First-principles data

formula; space group; system; experimental value; functional; remark; result
wolframite-type nickel(II) tungstate; -; +2% uniaxial strain along [100]; -; LDA+U; not the ground state; net magnetization 0.3 μB per atom
TiS2; P-3m1; -; -; PBE+D3(BJ); -; lowest zone-center optical phonon frequency (negative if imaginary) 165.4 cm-1
L12 Cu₃Pd; -; started as P4/mmm (form 2); -; r2SCAN; doubtful: it includes the strain energy of another functional's geometry; formation enthalpy -0.1 eV atom⁻¹
Al₂Ti; Fm-3m; -; Al2Ti (Cmmm): volume = 16.09 Å³/atom (diffraction); EAM (force field); -; volume per atom 21 Å3/atom
TiIn₂CrO₆; P-6m2; -; -; PBEsol; -; calculated bandgap 0.0 eV
InFeO3; R32; +3% uniaxial strain along [0001]; unstrained InFeO3 (P63/mmc): volume = 11.67 Å³/atom (296 K, diffraction); PBE; -; volume per atom 12 Å3/atom
Sn₂GeSiO₈; C2; -0.75% biaxial strain in the (100) plane; -; PBEsol; doubtful; harmonic mean of the directional hole effective masses 6.088 mₑ
AlB₃N₄; P-6m2; at 6 GPa; -; r2SCAN+D3(BJ); -; calculated lowest direct bandgap 4.202 eV
Al₃P₂As; P3m1; +1.5% uniaxial strain along [0001]; -; LDA; without LO-TO splitting; maximum zone-center phonon frequency (no LO-TO splitting) 434 cm-1
CoLa₂SiO₆; P4/mmm; -; -; PBEsol; -; "near-Fermi-level density of states (DOS, window half-width ≈ 0.2 eV) 0.240 states/eV per atom; electron spin polarization in an energy window around EF -71.82 %; largest atomic spin magnetic moment 1.418 Bohr magnetons"
Cd2OS; P3m1; +3.6% biaxial strain in the (0001) plane; -; HSE06; -; calculated bandgap 0.9 eV
ZnPb₂Te₃; P-3m1; -; -; SevenNet-0 (machine-learned potential); -; formation enthalpy -0.3 eV atom⁻¹
Zn₆S₃SeTe₂; Pmm2; -; -; MACE-MPA-0 (machine-learned potential); -; lowest zone-center optical phonon frequency (negative if imaginary) 34.07 cm-1
Sn₂CaPbO₆; I-42m; -; -; WC; doubtful; harmonic mean of the directional hole effective masses 1.253 mₑ
germanium phosphide (GeP); -; 2D sheet, +1.2% biaxial strain in its plane; -; PBEsol; -; calculated bandgap 1.6 eV
BaPbTi2O6; Pmm2; -; -; HSEsol; -; calculated lowest direct bandgap 3.952 eV
silicon dioxide (SiO₂); P6₂22; -; SiO2 (P42/mnm): optical gap = 8.75 eV (single crystal, 290 K, optical absorption threshold); HSE06@PBE; -; calculated lowest direct bandgap 7.821 eV
Ge2SiC; Pmm2; -; -; PBEsol; -; volume per atom 17 Å3/atom
AlInPSb; P-4m2; -; -; r2SCAN; without LO-TO splitting; maximum zone-center phonon frequency (no LO-TO splitting) 380 cm-1
pyrite-type PtSb2; Pa-3; -; volume = 22.28 Å³/atom (diffraction); PBE; -; volume per atom 23 Å3/atom
WReO6; P4/mmm; at 5 GPa; -; PBE; -; volume change -2.006 %
HfGeSi; Fdd2; -; -; PBE; -; formation enthalpy -0.5 eV atom⁻¹
NbWO₄; Cmmm; -; -; PBEsol; -; bulk modulus B0 279 GPa
TiHfS₂Se₂; C2; -; -; PBEsol; -; volume per atom 27 Å3/atom